First-principles data

Y₄Nb₂Al₃C₃ (space group C2/c, No. 15) by r²SCAN → d_NN(Nb–C) 2.14 Å, d_NN(Y–C) 2.49 Å, d_NN(Al–Al) 2.61 Å
Li₃Hg (space group Fm3̄m, No. 225) by r²SCAN → mean Bader atomic volume of lithium 4.0 Å^3, mean Bader atomic volume of mercury 56.8 Å^3
CdSiO3 (space group P21/c) by HSE → theoretical band gap E_g 4.44 eV [experimental value: band gap = 5.1 eV (powder, 10 K, synchrotron UV-VUV luminescence excitation edge)]
LaIr₂Ge₂ (space group I4/mmm, No. 139), 193Ir Mössbauer effect by r²SCAN → Ir isomer shift relative to Ir metal -0.66 mm/s
Zr₅Fe₂Pt (space group I4/mcm, No. 140) by r²SCAN → bulk modulus B 119 GPa
ZrCoIrZn (space group F4̄3m, No. 216) by r²SCAN → mean atomic volume 15.0 Å³ per atom
MnAu₃Zn₄ (space group C2/m, No. 12) by r²SCAN → formation energy from the elements -0.16 eV/atom
Li₂Ni₃O₆ (space group P1̄, No. 2) by r²SCAN+U → mean Bader atomic volume of lithium 3.0 Å^3, mean Bader atomic volume of nickel 7.1 Å^3, mean Bader atomic volume of oxygen 12.1 Å^3
MnPt₆Zn (space group P4/mmm, No. 123) by r²SCAN → main component V_zz of the EFG tensor at Mn -0.47 ×10²¹ V/m², quadrupole asymmetry parameter for manganese 0.00, Mn NQCC (absolute value) 3.78 MHz, highest Mn NQR frequency 1.14 MHz, main component V_zz of the EFG tensor at Zn 0.14 ×10²¹ V/m², quadrupole asymmetry parameter for zinc 0.00
marcasite-type CoSb₂ by r²SCAN → mean atomic volume 20.1 Å³ per atom
C₁₈H₂₀CuN₂O₁₀S₂ (space group P1̄, No. 2) by r²SCAN+rVV10 → saturation magnetization 0.023 T
RbLiCrO₄ (space group P6₃, No. 173) by r²SCAN → energy offset between the first and second valence bands 0.00 eV
Th4Pd10In21 (space group C2/m) by r²SCAN → indium 5s occupation number per atom 1.1, occupied In 5s band centre relative to E_F -5.96 eV, indium 5p occupation number per atom 2.0, occupied In 5p band centre relative to E_F -3.37 eV
Hf5Ru3 (space group P4/mmm) by r²SCAN → d_NN(Hf–Ru) 2.80 Å
YTiSn (space group P4/nmm, No. 129) by r²SCAN → DOS at E_F with SOC 0.40 per eV per atom
Ti₂Nb (space group P2₁/m, No. 11) by r²SCAN → free-carrier plasma frequency 2.03 eV, r.m.s. Fermi speed 1.56 ×10⁵ m/s, electrical resistivity times electron MFP 21.0 ×10⁻¹⁶ Ω m², minimum plasma frequency 1.83 eV, largest principal plasma frequency 2.24 eV, ρλ along the most favorable axis 17.5 ×10⁻¹⁶ Ω m²
Ni₃Pd (space group P6₃/mmc, No. 194) by r²SCAN (remark: metallic, and in good metals electrons carry most of the heat) → bulk/shear modulus ratio 2.83, longitudinal wave velocity 5.42 km/s, v_t 2.66 km/s, mean acoustic wave velocity 2.99 km/s, Debye temperature (Θ_D) 391 K, κ_L,min 1.2 W/(m K)
Sr₂FePuO₆ (space group P2₁/c, No. 14) by r²SCAN+U → theoretical direct gap E_g^dir 1.03 eV, theoretical energy gap including spin-orbit interaction 1.05 eV
BaCuInP₂ (space group C2/m, No. 12) by r²SCAN → bandgap pressure coefficient α_P 15.0 meV/GPa, theoretical derivative of the band gap with respect to ln V -0.78 eV, theoretical V(∂E_g^dir/∂V) -2.22 eV, bulk modulus −V(∂P/∂V) 51.9 GPa
Ca₆PoSe₅ (space group C2/m, No. 12) by r²SCAN shifted to the HSE06 gap with spin–orbit coupling → theoretical offset of the absorption onset above the band gap 0.57 eV, absorption threshold for vertical transitions at α = 10 μm⁻¹ 3.77 eV, direct absorption coefficient at 589 nm 0.00 per μm, η_max of an ideal 0.5 μm thick solar cell (direct transitions only) 5.4 %
Sm3TlC (space group Pm-3m) by r²SCAN → bulk modulus B 74 GPa
RbAu₄Ga₄ (space group I4/m, No. 87) by r²SCAN → gallium 4p occupation number per atom 2.3, occupied Ga 4p band centre relative to E_F -3.91 eV
RaAu2O4 (space group I41/a) by r²SCAN → main component V_zz of the EFG tensor at Ra 12.2 ×10²¹ V/m², quadrupole asymmetry parameter for radium 0.00, main component V_zz of the EFG tensor at O -14.5 ×10²¹ V/m², quadrupole asymmetry parameter for oxygen 0.83, O NQCC (absolute value) 8.99 MHz, highest O NQR frequency 2.44 MHz
Ti₃Ru₄Al (space group I4/mmm, No. 139) by r²SCAN → L* 81, a* -3, b* (CIELAB color) 0.00, CIE 1976 a,b chroma 3
Ce4US10 (space group I4/m) by r²SCAN → effective mass of holes in the a–b plane 9.8 m₀, m*_h,∥c 1.1 m₀
Pb3MgTa2O9 (space group P-3m1) by r²SCAN shifted to the HSE06 gap → static index of refraction (electronic only) 2.40, high-frequency relative permittivity 5.76, optical constant n at 589 nm 2.50, optical anisotropy Δn in the long-wavelength limit 0.009, birefringence Δn at 589 nm 0.011, Abbe value 20 [experimental value: Pb3MgTa2O9 (cubic perovskite, Pm-3m): refractive index = 2.475 (single crystal)]
La₄TaN₅ (space group I4, No. 79) by r²SCAN → L* 48, a* -1, b* (CIELAB color) -10, CIE 1976 a,b chroma 10
ordered La₃In₀.₅Ga₀.₅ (space group P4/mmm, No. 123) by r²SCAN → C_abs/V of a small sphere in water (400–700 nm) 16 μm²/μm³, C_abs/V of a small sphere in water (700–1350 nm) 3.7 μm²/μm³
CuZn₂SnSe₄ (space group I4̄2m, No. 121) by r²SCAN+rVV10 → Zn NQCC (absolute value) 2.81 MHz, highest Zn NQR frequency 0.844 MHz, main component V_zz of the EFG tensor at Sn -2.48 ×10²¹ V/m², quadrupole asymmetry parameter for tin 0.00, main component V_zz of the EFG tensor at Se 10.5 ×10²¹ V/m², quadrupole asymmetry parameter for selenium 0.77
Ca2GaIrO6 (space group P21/c) by r²SCAN shifted to the HSE06 gap → index of refraction at 589 nm for light polarized 26° from the c-axis 0.93, refractive index at 589 nm in a direction 62° from the a axis 1.72, refractive index n_b at 589 nm 2.16
SrCaLa₂Se₄ (space group P2/m, No. 10) by r²SCAN+rVV10 → L* 42, a* 9, b* (CIELAB color) 5, CIE 1976 a,b chroma 10
CaPdGa₂ (space group Cmcm, No. 63) by r²SCAN → stiffness matrix element C11 146 GPa, stiffness matrix element C12 57.6 GPa, stiffness matrix element C13 76.8 GPa, stiffness matrix element C22 88.4 GPa, stiffness matrix element C23 32.0 GPa, stiffness matrix element C33 97.2 GPa